Calculated properties

According to DFT-HSE06, LuGaB2O6 [R-3, no. 148] (remark: doubtful: it includes the strain energy of another functional's geometry) has a ΔE_f of -2.75 eV atom⁻¹. According to DFT-HSE06, NbMn2S6 [C2/m, no. 12] (remark: doubtful: it includes the strain energy of another functional's geometry) has a ΔE_f of -0.70 eV atom⁻¹. At the PET-OMat-S (machine-learned potential) level, Co3Ga2Al2 [R-3m, no. 166] shows a ΔE_f of -0.39 eV atom⁻¹. According to AM05, Sc6SnGeS4 [C2/m, no. 12] (remark: doubtful: it includes the strain energy of another functional's geometry) has a ΔE_f of -1.52 eV atom⁻¹. According to DFT-r2SCAN, NaLi2Y3S6 [C2/m, no. 12] has a ΔE_f of -2.15 eV atom⁻¹. At the PET-MAD-S 1.6 (machine-learned potential) level, Ag12In3Au [Fmm2, no. 42] shows a ΔE_f of -0.04 eV atom⁻¹. According to mBEEF, Sr2Al2Se5 [Ima2, no. 46] (remark: doubtful: it includes the strain energy of another functional's geometry) has a ΔE_f of -1.45 eV atom⁻¹. According to DFT-r2SCAN, GaAl2S3 [C2/m, no. 12] (remark: doubtful: it includes the strain energy of another functional's geometry) has a ΔE_f of -0.94 eV atom⁻¹. According to PBEsol+D3(BJ), SrCd2Br6 [C2/m, no. 12] (remark: doubtful: it includes the strain energy of another functional's geometry) has a ΔE_f of -1.45 eV atom⁻¹. According to DFT (LDA), Mo6AlSi [P4/mmm, no. 123] (remark: doubtful: it includes the strain energy of another functional's geometry) has a ΔE_f of 0.05 eV atom⁻¹. At the MS0 level, BiCo2F9 [P321] (remark: doubtful: it includes the strain energy of another functional's geometry) shows a ΔE_f of -1.95 eV atom⁻¹. When Sr2TiO4 (I4/mmm) is measured, the formation enthalpy is -2288 kJ/mol (298 K, Kubaschewski's thermochemical tables). At the DFT (LDA) level, Ruddlesden-Popper strontium orthotitanate [I4/mmm, no. 139] (remark: doubtful: it includes the strain energy of another functional's geometry) shows a ΔE_f of -3.42 eV atom⁻¹. At the r²SCAN+D3(BJ) level, C2H8IN [C2/m, no. 12] shows a ΔE_f of -0.33 eV atom⁻¹. At the RPA@r²SCAN level, LiTiIrSn [F-43m, no. 216] (remark: doubtful: it includes the strain energy of another functional's geometry) shows a ΔE_f of -0.74 eV atom⁻¹. At the PET-MAD-S 1.6 (machine-learned potential) level, NaAg2AlH6 [Fm-3m] shows a ΔE_f of 0.36 eV atom⁻¹. According to PET-OMat-S (machine-learned potential), TaFeP [Pnma, no. 62] has a ΔE_f of -0.83 eV atom⁻¹. According to DFT (LDA), Sn4Pb2STe5 [P3m1, no. 156] (remark: doubtful: it includes the strain energy of another functional's geometry) has a ΔE_f of -0.36 eV atom⁻¹. At the vdW-DF3-opt2 level, MgTaRuPt [F-43m, no. 216] shows a ΔE_f of -0.45 eV atom⁻¹. According to DFT-r2SCAN, In3Ga2Sb5 [I-4m2, no. 119] has a ΔE_f of -0.22 eV atom⁻¹. At the rev-vdW-DF2 level, HfTi5C4 [P3m1, no. 156] (remark: doubtful: it includes the strain energy of another functional's geometry) shows a ΔE_f of -0.79 eV atom⁻¹. According to DFT-r2SCAN, Ti3MnPt12 [Im-3m, no. 229] has a ΔE_f of -0.86 eV atom⁻¹. According to DFT-PBEsol, Mn4Fe [I4/m, no. 87] (remark: doubtful: it relaxed to a cell whose proportions differ from the given one's by over 8%) has a ΔE_f of 0.08 eV atom⁻¹. At the PET-OMat-S (machine-learned potential) level, Pt7Co4 [P-1] shows a ΔE_f of -0.06 eV atom⁻¹. At the RPA@r²SCAN level, InHBr2 [I4/mcm, no. 140] shows a ΔE_f of -0.55 eV atom⁻¹.